Calculated properties

| formula | symmetry | case | theory | remark | result | experimental value |
|---|---|---|---|---|---|---|
| MoW2Si6 | #21 | -0.5% biaxial strain in the (001) plane | rev-vdW-DF2 | - | energy relative to the unstrained structure 0.921 meV per atom; mean biaxial stress (tension positive) -2.100 GPa | - |
| MoNbTiSi6 | #3 | - | MACE-MPA-0 (machine-learned potential) | - | lowest optical-branch frequency at the BZ center (negative for an imaginary mode) 171.1 cm⁻¹ | - |
| Ta3Ge4Si2 | #5 | +2.25% shear strain between [010] and [001] | rev-vdW-DF2 | - | near-Fermi-level density of states (DOS, window half-width ≈ 0.2 eV) 0.393 states/eV per atom; energy relative to the unstrained structure 2.742 meV per atom; shearing stress (τ) 2.445 GPa | - |
| MnNb2B2 | #127 | spins ferromagnetic | TPSS | - | near-Fermi-level density of states (DOS, window half-width ≈ 0.2 eV) 0.507 states/eV per atom; near-EF spin polarization 35.12 %; largest local magnetic moment (spin contribution) 0.464 μB | - |
| PdPt3Ge2Si2 | #6 | +3% biaxial strain in the (001) plane | r²SCAN+rVV10 | - | near-Fermi-level density of states (DOS, window half-width ≈ 0.2 eV) 0.224 states/eV per atom | - |
| NiCo2RuSi8 | #123 | at 6 GPa | DFT (PBEsol) | - | unit-cell parameter a 5.310 Å; lattice parameter c 5.439 Å; D_calc 5.439 g/cm³; mean nearest-neighbour (NN) spacing 2.296 Å; shortest Co–neighbor distance in the first coordination shell 2.284 Å; maximum distance from Co to its first-shell neighbors 2.284 Å | - |
| Ga3PAs2 | Imm2 | - | PET-MAD-S 1.6 (machine-learned potential) | - | B0 67 GPa | - |
| InScYN3 | #44 | - | PET-OMAD-S (machine-learned potential) | - | volume 13 Å³/atom | - |
| wurtzite CdTe | P63mc | +2% biaxial strain in the (0001) plane | DFT (PBE) | - | ε⊥ (normal to the (0001) plane) -1.403 % | - |
| CuIr | #187 | on the lattice of NiCu | DFT (PBEsol) | - | near-Fermi-level density of states (DOS, window half-width ≈ 0.2 eV) 0.887 states/eV per atom; average electron speed at the Fermi level 3.966 10⁵ m/s | - |
| cubic GaSb | - | +3% uniaxial strain along [110] | DFT-LDA | - | volume 28 Å³/atom | - |
| SnGeS4 | I-4 | - | DFT-LDA | doubtful: it relaxed to a cell whose proportions differ from the given one's by over 8% | hole conductivity effective mass (directional harmonic mean) 0.454 m_0 | - |
| CuNi2Co5 | #156 | on the lattice of Co5Ag2Cu | DFT-LDA | - | calculated energy gap 0.0 eV | - |
| MoSSe | #164 | - | GW (G0W0@LDA) | doubtful | calculated energy gap 2.8 eV | MoSSe (P3m1): optical gap = 1.78 eV (film, 1 layer, 0 K, photoluminescence of the neutral exciton) |
| Ta2LiNaO6 | #146 | - | AM05 | doubtful | hole conductivity effective mass (directional harmonic mean) 2.192 m_0 | - |
| HfZrTiN3 | Imm2 | - | SevenNet-l3i5 (machine-learned potential) | - | B0 251 GPa | - |
| AlGa2ScO6 | #146 | +3% biaxial strain in the (0001) plane | DFT (PBE) | - | volume 11 Å³/atom | - |
| KNaClI | #160 | at 2 GPa | r²SCANh | - | calculated energy gap 4.8 eV | - |
| Sc4GaN5 | #87 | - | PET-MAD-S 1.6 (machine-learned potential) | - | B0 198 GPa | - |
| Ta4CN | P31m | - | DFT (PBE) | - | near-Fermi-level density of states (DOS, window half-width ≈ 0.4 eV) 0.328 states/eV per atom | - |
| ZrHfZn2O6 | #225 | - | r2SCAN meta-GGA | - | calculated energy gap 0.0 eV | - |
| TiHfSe4 | #65 | - | TPSS | - | calculated energy gap 0.0 eV | - |
| MoWTe4 | #187 | -1.6% biaxial strain in the (0001) plane | rev-vdW-DF2 | - | mean biaxial stress (tension positive) -2.541 GPa | - |
| GaCuS2 | #31 | - | DFT (PBE) | - | near-Fermi-level density of states (DOS, window half-width ≈ 0.2 eV) 0.035 states/eV per atom | - |
| Pb5Mg3S7Se | #160 | - | r2SCAN meta-GGA | doubtful: the gap is so narrow that the bands may be inverted | electron effective mass m* 0.45 m_0 | - |
| Al2Th3 | #127 | -1.5% biaxial strain in the (001) plane | r2SCAN meta-GGA | - | unit-cell parameter a 8.466 Å; lattice parameter c 3.813 Å; D_calc 9.114 g/cm³; mean nearest-neighbour (NN) spacing 3.010 Å; shortest Th–neighbor distance in the first coordination shell 3.118 Å; maximum distance from Th to its first-shell neighbors 3.813 Å | unstrained Al2Th3 (P4/mbm): density = 8.945 g/cm³ (X-ray density); unstrained Al2Th3 (U3Si2 type, P4/mbm): a = 8.125, c = 4.217 Å |
| Ti2NBr | #187 | +1% biaxial strain in the (0001) plane | DFT (PBE) | - | near-Fermi-level density of states (DOS, window half-width ≈ 0.2 eV) 0.677 states/eV per atom; average electron speed at the Fermi level 2.833 10⁵ m/s; energy relative to the unstrained structure 2.772 meV per atom; mean biaxial stress (tension positive) 3.150 GPa | - |
| hexagonal WC | - | - | DFT-LDA | - | volume 10 Å³/atom | volume = 10.38 Å³/atom (300 K, diffraction) |
| PtVS4 | #164 | - | DFT (PBEsol) | - | near-Fermi-level density of states (DOS, window half-width ≈ 0.2 eV) 0.348 states/eV per atom; near-EF spin polarization 71.09 %; largest local magnetic moment (spin contribution) 1.431 μB | - |
| Al4CuRh | #65 | - | r2SCAN meta-GGA | - | calculated energy gap 0.0 eV | - |
| Zn3MgO4 | #8 | +1% uniaxial strain along [001], other dimensions held | DFT (PBEsol) | - | mean nearest-neighbour (NN) spacing 1.976 Å; shortest Mg–neighbor distance in the first coordination shell 1.966 Å; maximum distance from Mg to its first-shell neighbors 1.983 Å | - |
| trigonal Te | #152 | -2.4% biaxial strain in the (0001) plane | PBE+D4 | - | energy relative to the unstrained structure 5.451 meV per atom; mean biaxial stress (tension positive) -1.182 GPa | - |